[DFT-r2SCAN] orthorhombic Tc3Fe13 (#38): shear modulus = 79 GPa, Young's modulus = 209 GPa
[DFT-r2SCAN] hexagonal Ca2Rh12Sb7 (#174): calculated band gap = 0.00 eV
[DD-r2SCANH] tetragonal Pr2O2Te (#139) (remark: 4f levels left out): calculated band gap = 2.85 eV [experiment: optical gap 2.6 eV (roughly, at an unstated temperature, from a diffuse-reflectance Tauc plot, on a powder)]
[r2SCAN+rVV10] RbGa3 (I-4m2), (100) surface: work function = 3.15 eV
[DFT-r2SCAN] Sr3Al2P4 (C2/c): shear modulus = 33 GPa, Young's modulus = 83 GPa
[DFT-r2SCAN] orthorhombic Y2Ag7 (#63): density = 8.62 g/cm³, energy above competing phases = 27 meV/atom, cohesive energy = 3.36 eV/atom, states at Fermi level = 0.65 per eV per atom
[RPBE] BaMg5Cu2 (Immm), (103) surface: adsorption energy of H by RPBE = -0.271 eV, adsorption energy of CO by RPBE = -0.62 eV, adsorption energy of H less that of CO by RPBE = 0.35 eV
[DFT-PBEsol] orthorhombic Mg7CrTa16O48 (#69): energy of formation = -2.88 eV per atom
[DFT-r2SCAN] Ag3Hg2In3Te8 (P-4): net moment = 0.00 μB per atom
[r2SCAN+U] Ba3CoO5 (I4/mcm): volume = 17.2 Å³ per atom
[DFT-r2SCAN] monoclinic PrCuSe2 (#14): shear modulus = 34 GPa, Young's modulus = 87 GPa
[DFT-HSE06] Mg4ZnO5 (Cmc21): energy of formation = -2.48 eV per atom
[DFT-HSE06] tetragonal BaCuF4 (#140): calculated least direct gap = 5.53 eV
[r2SCAN+U] Fe7Re(PO4)8 (Pm): energy of formation = -2.16 eV per atom
[DFT-r2SCAN] Pt2InBi (P-6m2), (21-30) surface: surface energy = 0.93 J/m²
[DFT-r2SCAN] cubic Ni3Zn (#221), neutral V(Ni), Ni-rich chemical potentials: defect formation energy = 1.41 eV
[DFT-r2SCAN] orthorhombic SrPdIn (#62): density = 6.86 g/cm³, energy above competing phases = -16 meV/atom, cohesive energy = 3.48 eV/atom, states at Fermi level = 0.49 per eV per atom
[the study of a defect (r2SCAN, against HSE06's band edges)] monoclinic Cu2ZnSiTeSe3 (#8), Au(Cu): defect's formation energy in mid-gap, under the growth that favours it = 0.88 eV
[G₀W₀@r2SCAN, with spin-orbit coupling where it matters, averaged at 300 K, over all directions] 2H-SiC (P63mc), start: r²SCAN, carriers: holes: mean hole mass by G0W0 = 1.17 mₑ [experiment: SiC (4H, P63mc): hole mass 1 m_e (300 K)]
[DFT-PBEsol] orthorhombic Gd3AlO6 (#36): energy to lift an f electron into the empty bands, in the Hubbard-I limit = 9.2 eV
[r2SCAN+rVV10] cubic LiMgPdSb (#216): volume = 17.0 Å³ per atom
[DFT-r2SCAN] GdBiS3 (Pnma): density = 6.41 g/cm³, energy above competing phases = 39 meV/atom, cohesive energy = 4.39 eV/atom
[DFT-r2SCAN] rhombohedral PtAu (#166): volume = 16.3 Å³ per atom
[r2SCAN+U, scaled to measurement] orthorhombic Ca2InCl5 (#63): energy of Mn²⁺'s emission from r2SCAN+U = 1.94 eV